Calculated properties

Crystal; Symmetry; Theory; Remark; Result; measured
hexagonal SrNiAs; P-6m2, No. 187; DFT (r2SCAN); -; enthalpy of formation -0.88 eV atom⁻¹; -
KSnAs; P63mc; DFT (r2SCAN); -; "mass per unit volume 4.03 g/cm³; atomisation energy per atom 2.80 eV atom⁻¹"; -
rhombohedral IrTe6Br3; R-3c, No. 167; hybrid DFT (HSE06); -; calculated energy gap 1.69 eV; -
rhombohedral Rb4Ge4Si3O16; R3m, No. 160; DFT (r2SCAN); -; magnetic moment 0.00 μB/atom; -
Li2AgBiO4; P2/m; DFT (r2SCAN); -; calculated energy gap 0.50 eV; -
K2Cu2TiS4; C222; hybrid DFT (HSE06); -; calculated energy gap 2.60 eV; K2Cu2TiS4 (P42/mcm): band gap = 2.04 eV (optical absorption)
hexagonal KCd2; P6/mmm, No. 191; DFT (r2SCAN); -; enthalpy of formation -0.04 eV atom⁻¹; -
monoclinic RbV2O5; Cc, No. 9; DFT (r2SCAN); -; "largest site-resolved magnetic moment 0.62 Bohr magnetons; net magnetization 0.00 T; energy advantage of parallel spin alignment over the best alternative arrangement -8 meV per magnetic atom"; -
tetragonal LaHf4Zn8; I4/mmm, No. 139; DFT (r2SCAN); the magnetic order is undecided; "largest site-resolved magnetic moment 0.24 Bohr magnetons; net magnetization 0.10 T; magnitude of the spin polarization at the Fermi level 15 %; energy advantage of parallel spin alignment over the best alternative arrangement 5 meV per magnetic atom"; -
monoclinic Li4CuAlSe4; P21, No. 4; hybrid DFT (HSE06); -; calculated minimum direct energy gap 3.37 eV; -
triclinic K9Rh2O9; P1, No. 1; DFT (r2SCAN); -; atomic volume 18.8 Å³ per atom; -
SrMnOF4; P21; r2SCAN+U; -; atomic volume 12.9 Å³ per atom; -
cubic CoCr2Se4; Fd-3m, No. 227; DFT (r2SCAN); -; "mass per unit volume 5.57 g/cm³; ΔE vs. competing phases -29 meV atom⁻¹; atomisation energy per atom 3.83 eV atom⁻¹"; -
Sr8RuSi; P4/nmm; DFT (r2SCAN); -; atomic volume 47.0 Å³ per atom; -
hexagonal KYS2; P63/mmc, No. 194; r2SCAN+rVV10; -; atomic volume 25.5 Å³ per atom; KYS2 (R-3m): volume = 25.54 Å³/atom (293 K, diffraction)
CuSbS2; Pnma; HSEsol; -; calculated energy gap 1.65 eV; band gap = 1.5 eV
monoclinic Na6Fe4O9; C2, No. 5; DFT (r2SCAN); -; "mass per unit volume 3.41 g/cm³; ΔE vs. competing phases 13 meV atom⁻¹; atomisation energy per atom 4.40 eV atom⁻¹"; -
C2HN3Cl4; P1; r2SCAN+D3; -; atomic volume 19.6 Å³ per atom; -
orthorhombic PdGeSe; Pca21, No. 29; r2SCAN+rVV10; -; "mass per unit volume 7.72 g/cm³; ΔE vs. competing phases -32 meV atom⁻¹; atomisation energy per atom 4.19 eV atom⁻¹"; -
orthorhombic Ho3Pd4Ge4; Immm, No. 71; DFT (PBE); -; atomic volume 18.8 Å³ per atom; volume = 17.97 Å³/atom (diffraction)
monoclinic LuScCm2O6; P21/c, No. 14; DFT (r2SCAN); -; "largest site-resolved magnetic moment 6.34 Bohr magnetons; net magnetization 0.00 T; energy advantage of parallel spin alignment over the best alternative arrangement -10 meV per magnetic atom"; -
monoclinic Na2ZnSnO4; Pc, No. 7; DFT (PBE); -; magnetic moment 0.00 μB/atom; -
tetragonal Fe2Co2N; P4/mmm, No. 123; DFT (r2SCAN); -; atomic volume 10.6 Å³ per atom; -
tetragonal KAg2AsSe4; I-42m, No. 121; hybrid DFT (HSE06); -; calculated energy gap 0.80 eV; -